Rh2Al3 in I4/mmm by DFT (PBEsol) → mean atomic volume 13.7 Å³ per atom
LiAlSi in F-43m, No. 216 by PET-OMAD-S (machine-learned potential) → mean atomic volume 17.1 Å³ per atom; vs lab value: volume 17.38 Å³/atom (diffraction)
B5N3PAs in Imm2, No. 44 by GFN1-xTB (tight binding) → mean atomic volume 8.4 Å³ per atom
MgSnPAs in I212121, No. 24 by DFT (PBEsol) → mean atomic volume 26.1 Å³ per atom
SrAs3 (strontium triarsenide) in C2/m, No. 12 by r²SCANh → mean atomic volume 25.9 Å³ per atom
Cu2ZnSiS2Te2 in C2, No. 5, -0.75% (001) biaxial strain by PET-MAD-S 1.6 (machine-learned potential) → mean atomic volume 21.7 Å³ per atom
CrFe2Pd2 in I4/mmm, No. 139, external pressure of 1.5 GPa by PET-OMat-S (machine-learned potential) → mean atomic volume 12.9 Å³ per atom
Ni2Al in Cmc21, No. 36 by DFT (PBEsol) → mean atomic volume 11.6 Å³ per atom
Mo2SiGe in Cmmm by r²SCAN-L → mean atomic volume 15.1 Å³ per atom
ScGaSe2O6F2 in Pm, No. 6 by DFT (r2SCAN) → mean atomic volume 13.5 Å³ per atom
Ru2GeSn in P4/mmm, No. 123 by DFT (r2SCAN) → mean atomic volume 15.1 Å³ per atom
Au3Zn2Al in Cmmm, No. 65, external pressure of 2.5 GPa by DFT (r2SCAN) → mean atomic volume 15.5 Å³ per atom